First-principles data

| Compound | Space group | Case | Theory | Result | measured |
|---|---|---|---|---|---|
| monoclinic SnSi<sub>6</sub>Ge<sub>7</sub> | No. 5 | silicon-site boron (B<sub>Si</sub>) (site 3 of 3), 8.33% B | DFT-PBEsol | unit-cell edge length a 12.39 Å; unit-cell edge length b 5.554 Å; c 8.803 Å; ⟨d⟩ from the doped site to its 4 NNs 2.122 Å; volume change per atom -3.117 % | - |
| rhombohedral K<sub>2</sub>CdSe<sub>2</sub>O<sub>6</sub> | No. 166 | selenium-site bismuth (Bi<sub>Se</sub>), 1 in 8 | DFT (r2SCAN) | unit-cell edge length a 5.782 Å; c 18.92 Å; ⟨d⟩ from the doped site to its 3 NNs 2.003 Å; volume change per atom 2.535 % | - |
| orthorhombic ordered Ni<sub>2</sub>Ge<sub>0.5</sub>Si<sub>0.5</sub> | No. 31 | - | DFT-PBEsol | unit-cell edge length a 3.732 Å; unit-cell edge length b 5.006 Å; c 7.093 Å; D<sub>calc</sub> 8.407 g cm⁻³; mean NN distance 2.323 Å; shortest interatomic distance d<sub>min</sub> 2.298 Å | - |
| orthorhombic TiVW<sub>2</sub>N<sub>2</sub> | No. 44 | - | DFT-PBE | unit-cell edge length a 4.222 Å; unit-cell edge length b 4.230 Å; c 7.844 Å; D<sub>calc</sub> 11.72 g cm⁻³; mean NN distance 2.075 Å; shortest interatomic distance d<sub>min</sub> 2.056 Å | - |
| monoclinic Na<sub>2</sub>BiSbO<sub>4</sub> | No. 5 | - | DFT-PBE | unit-cell edge length a 7.519 Å; unit-cell edge length b 7.509 Å; c 5.814 Å; D<sub>calc</sub> 5.690 g cm⁻³; mean NN distance 2.143 Å; lattice angle β of the conventional cell 128.4 ° | - |
| beta-Ti3Au | Pm-3n | - | DFT (r2SCAN) | unit-cell edge length a 5.088 Å | a = 5.1 Å (cP8) |
| trigonal ordered Hf<sub>0.5</sub>Ti<sub>0.5</sub>Se<sub>2</sub> | No. 164 | - | PBE+D3(BJ) | unit-cell edge length a 3.606 Å; c 11.89 Å | - |
| Sc2InN3 | P-3m1 | under +3% of biaxial strain in the (0001) plane ({111} on the underlying cubic axes) | DFT (LDA) | unit-cell edge length a 3.287 Å; c 7.567 Å | - |
| wurtzite mercury(II) sulfide | No. 186 | - | DFT-PBE | unit-cell edge length a 4.244 Å; c 6.925 Å; D<sub>calc</sub> 7.154 g cm⁻³; mean NN distance 2.595 Å; shortest interatomic distance d<sub>min</sub> 2.595 Å | HgS (red, hexagonal, P3121): density 8.17 g/cm³ (298 K) |
| HfZr4N5 | Immm | - | DFT-PBEsol | unit-cell edge length a 3.207 Å; unit-cell edge length b 4.539 Å; c 16.08 Å; D<sub>calc</sub> 8.703 g cm⁻³; mean NN distance 2.260 Å; shortest interatomic distance d<sub>min</sub> 2.242 Å | - |
| Hf2ZrTiS8 | P2/m | - | PBE+D3(BJ) | unit-cell edge length a 6.162 Å; unit-cell edge length b 3.558 Å; c 11.37 Å; D<sub>calc</sub> 5.013 g cm⁻³; mean NN distance 2.498 Å; lattice angle β of the conventional cell 90.06 ° | - |
| ScHf4AlN2 | P-6m2 | - | DFT-PBEsol | unit-cell edge length a 3.194 Å; c 14.83 Å; D<sub>calc</sub> 10.31 g cm⁻³; mean NN distance 2.440 Å; average distance between Hf and its 3 nearest neighbours 2.236 Å | - |
| Ti3W3C5 | Cm | V substituting for Ti (site 1 of 2), 1 in 9 | DFT-PBEsol | unit-cell edge length a 5.254 Å; unit-cell edge length b 9.067 Å; c 5.269 Å; ⟨d⟩ from the doped site to its 5 NNs 2.074 Å; volume change per atom -0.615 % | - |
| zinc monoxide | - | - | DFT-PBE | unit-cell edge length a 3.279 Å; c 5.294 Å | a = 3.24, c = 5.18 Å (wurtzite) |
| rhombohedral Ba<sub>2</sub>PCl | No. 166 | - | DFT (LDA) | unit-cell edge length a 4.556 Å; c 21.88 Å; D<sub>calc</sub> 4.320 g cm⁻³; mean NN distance 3.161 Å; shortest interatomic distance d<sub>min</sub> 3.120 Å | a = 4.631, c = 22.71 Å (diffraction), density 4.01 g/cm³ (anti-α-NaFeO2 type) |
| tetragonal ZrTa<sub>2</sub> | No. 139 | - | DFT-PBEsol | unit-cell edge length a 3.348 Å; c 10.26 Å; D<sub>calc</sub> 13.09 g cm⁻³; mean NN distance 2.843 Å; shortest interatomic distance d<sub>min</sub> 2.762 Å | - |
| CsKH2F4 | I422 | under +1.6% of biaxial strain in the (001) plane | DFT-PBEsol | unit-cell edge length a 6.020 Å; c 7.241 Å | - |
| tetragonal zinc monosulfide | No. 119 | under -1% of biaxial strain in the (001) plane | DFT-PBEsol | unit-cell edge length a 3.751 Å; c 5.423 Å | - |
| rhombohedral sodium yttrium sulfide | No. 166 | - | DFT (r2SCAN) | unit-cell edge length a 3.973 Å; c 19.82 Å | a = 3.96 Å (X-ray diffraction) |
| In4P2NSb | Pmm2 | - | DFT-PBE | unit-cell edge length a 4.091 Å; unit-cell edge length b 4.198 Å; c 11.94 Å | - |
| tetragonal RuIrSi<sub>2</sub> | No. 123 | - | DFT (r2SCAN) | unit-cell edge length a 2.989 Å; c 5.736 Å; D<sub>calc</sub> 11.33 g cm⁻³; mean NN distance 2.548 Å; shortest interatomic distance d<sub>min</sub> 2.542 Å | - |
| tetragonal strontium titanium trioxide | No. 123 | titanium-site vanadium, under +1.5% of biaxial strain in the (001) plane, 25% V | DFT-PBEsol | unit-cell edge length a 3.954 Å; c 3.823 Å; ⟨d⟩ from the doped site to its 6 NNs 1.926 Å; volume change per atom -0.835 % | - |
| hexagonal ordered Hg<sub>0.5</sub>Zn<sub>0.5</sub>Te | No. 186 | - | DFT (r2SCAN) | unit-cell edge length a 4.478 Å; c 14.71 Å | - |
| triclinic ordered Sb<sub>2</sub>Se<sub>1.5</sub>Te<sub>1.5</sub> | No. 2 | selenium-site bismuth (Bi<sub>Se</sub>) (3-fold site), 1 in 9 | DFT-PBE | unit-cell edge length a 4.214 Å; unit-cell edge length b 7.282 Å; c 10.76 Å; ⟨d⟩ from the doped site to its 3 NNs 3.041 Å; volume change per atom 0.258 % | - |